DFT results

According to rVV10, MgGe$_2$PbO$_5$ (space group P3m1) has an atomic volume of 15 Å³ per atom.
According to DFT-PBEsol, Y$_3$Sc$_2$BN$_6$ (space group Cm) has an atomic volume of 13 Å³ per atom.
At the PBE+D4 level, CdHgSTe (space group Pmm2) (+2% biaxial strain in the (001) plane) shows an atomic volume of 31 Å³ per atom.
At the DFT-PBE level, In$_4$NAs$_3$ (space group R3m) shows an atomic volume of 26 Å³ per atom.
According to PBE+D3(BJ), P-gold monobromide has an atomic volume of 27 Å³ per atom. Experiment gives AuBr (P42/ncm) a volume of 28.02 Å³/atom (diffraction).
At the GFN1-xTB (tight binding) level, InN (space group P63/mmc) shows an atomic volume of 15 Å³ per atom. Experiment gives InN (P63mc) a volume of 15.39 Å³/atom (diffraction).
At the SevenNet-0 (machine-learned potential) level, MnZn$_4$S$_5$ (space group P3m1) (ordered P3m1 structure with 20% unlike-atom pairs) shows an atomic volume of 21 Å³ per atom.
According to DFT-PBEsol, Ag$_3$SbO$_3$ (space group I-43m) has an atomic volume of 15 Å³ per atom.